## LiCd2AlTe4 (space group I-42m, #121)
MACE-MPA-0+D3(BJ) (machine-learned potential) results
volume per atom: 31.9 A^3/atom

## PbZrO3 (space group Amm2)
r²SCAN results
volume per atom: 14.7 A^3/atom
expt.: volume 14.36 Å³/atom (diffraction)